{"formula": "Fe3Ir3Co8", "sg": "Cmmm", "xc": "DFT (PBEsol)", "magnetic moment [μB/atom]": 1.4}
{"formula": "orthorhombic SrCuO₂", "case": "at 20 GPa", "observed": "SrCuO2 (Cmcm) at ambient pressure: density 5.32 g/cm³ (single crystal, X-ray density); SrCuO2 (orthorhombic zigzag-chain, Cmcm): a = 3.577, b = 16.342, c = 3.918 Å (single crystal, Cmcm setting, on the paper's own axes)", "xc": "r2SCAN meta-GGA", "cell length a [Å]": 3.235, "unit cell dimension b [Å]": 15.87, "lattice parameter c [Å]": 3.807, "density ρ [g cm⁻³]": 6.224, "average nearest-neighbor distance [Å]": 1.991, "shortest Cu nearest-neighbour distance [Å]": 1.854}
{"formula": "trigonal Ni₂AuIn₂", "sg": "#156", "xc": "PET-OMat-S (machine-learned potential)", "remark": "without LO-TO splitting", "highest Γ-point phonon frequency [cm^-1]": 222}
{"formula": "monoclinic Pd₃Mn₇", "sg": "#12", "xc": "HSE06 hybrid DFT", "DOS within ~0.2 eV of E_F [states/eV per atom]": 0.371, "spin polarisation near the Fermi level [%]": -41.30, "highest spin moment of any atom [Bohr magnetons]": 4.090}
{"formula": "trigonal Ba₃Mn₂FeO₉", "sg": "#156", "case": "-1.5% equibiaxial strain in (0001)", "xc": "r2SCAN meta-GGA", "out-of-plane strain normal to (0001) [%]": 0.454}
{"formula": "Zn4TeSSe2", "sg": "Cm", "case": "-2.4% uniaxial strain along [010]", "xc": "DFT (PBEsol)", "average volume per atom [Å³ per atom]": 23}
{"formula": "YAlTa2O8", "sg": "I-4", "xc": "r2SCAN meta-GGA", "average volume per atom [Å³ per atom]": 11}
{"formula": "CsIO3", "sg": "R3m", "case": "-2.4% biaxial strain in the (0001) plane", "observed": "unstrained CsIO3 (R3m): band gap 4.2 eV (powder)", "xc": "mBJ", "theoretical lowest direct band-gap energy E_dir [eV]": 3.715}
{"formula": "ludlamite (H₈Fe₃P₂O₁₂)", "observed": "ordered moment 4.6 μB (for Fe, neutron diffraction)", "xc": "PBEsol+SOC", "highest spin moment of any atom [Bohr magnetons]": 3.608, "largest orbital moment magnitude on any atom [Bohr magnetons]": 0.114}
{"formula": "monoclinic Ag₂Sb₂MnS₆", "sg": "#12", "xc": "LDA+SOC", "DOS within ~0.4 eV of E_F [states/eV per atom]": 0.402, "highest spin moment of any atom [Bohr magnetons]": 3.740, "largest orbital moment magnitude on any atom [Bohr magnetons]": 0.005}
{"formula": "monoclinic Cd₂SnGeP₂Bi₂", "sg": "#5", "xc": "PET-OMat-S (machine-learned potential)", "lowest optical-branch frequency at the BZ center (negative for an imaginary mode) [cm^-1]": 33.96}
{"formula": "hexagonal Rb₂NaP", "sg": "#194", "xc": "HSE06 hybrid DFT", "theoretical E_gap [eV]": 0.8}
{"formula": "cubic Hf₃SbN", "sg": "#221", "xc": "r2SCAN meta-GGA", "average volume per atom [Å³ per atom]": 18}
{"formula": "trigonal CoNiCuAl₂", "sg": "#156", "case": "at 9 GPa", "xc": "r2SCAN meta-GGA", "volumetric change [%]": -5.192}
{"formula": "rhombohedral La₆UO₁₂", "sg": "#148", "case": "+0.5% equibiaxial strain in (0001)", "xc": "DFT (PBEsol)", "orientationally averaged effective hole mass (harmonic average) [m_0]": 3.936, "strain energy per atom [meV/atom]": 0.648, "average in-plane normal stress (+ tensile, − compressive) [GPa]": 1.214}
{"formula": "trigonal LaGeNbO₆", "sg": "#163", "xc": "WC", "remark": "doubtful", "orientationally averaged effective hole mass (harmonic average) [m_0]": 1.713}
{"formula": "tetragonal La₂Ni₃ZnSb₄", "sg": "#115", "case": "uniaxial [110] strain of +0.5%", "xc": "PET-OMat-S (machine-learned potential)", "average volume per atom [Å³ per atom]": 21}
{"formula": "trigonal BaLaPd₂P₂", "sg": "#164", "case": "-3.6% equibiaxial strain in (0001)", "xc": "DFT (PBEsol)", "average volume per atom [Å³ per atom]": 21}
{"formula": "hexagonal Ni₃GeSe₂", "sg": "#194", "xc": "r2SCAN+D3(BJ)", "average volume per atom [Å³ per atom]": 16}
{"formula": "trigonal NbSn₂Se₄Te₂", "sg": "#156", "xc": "TM", "DOS within ~0.2 eV of E_F [states/eV per atom]": 0.417}
{"formula": "InAl4P4N", "sg": "Imm2", "xc": "DFT (PBEsol)", "K_0 [GPa]": 95}
{"formula": "tetragonal Nb₃Au₂", "sg": "#139", "observed": "a = 3.38, c = 15.18 Å (diffraction)", "xc": "r2SCAN meta-GGA", "cell length a [Å]": 3.401, "lattice parameter c [Å]": 15.29, "density ρ [g cm⁻³]": 12.63, "average nearest-neighbor distance [Å]": 2.844}
{"formula": "tetragonal Pd₉Ni₂Au", "sg": "#123", "case": "at 12 GPa", "xc": "PET-OMat-S (machine-learned potential)", "average volume per atom [Å³ per atom]": 14}
{"formula": "tetragonal Co₂Pt₂Ni₃Al₇", "sg": "#123", "xc": "HSE06 hybrid DFT", "DOS within ~0.4 eV of E_F [states/eV per atom]": 0.270}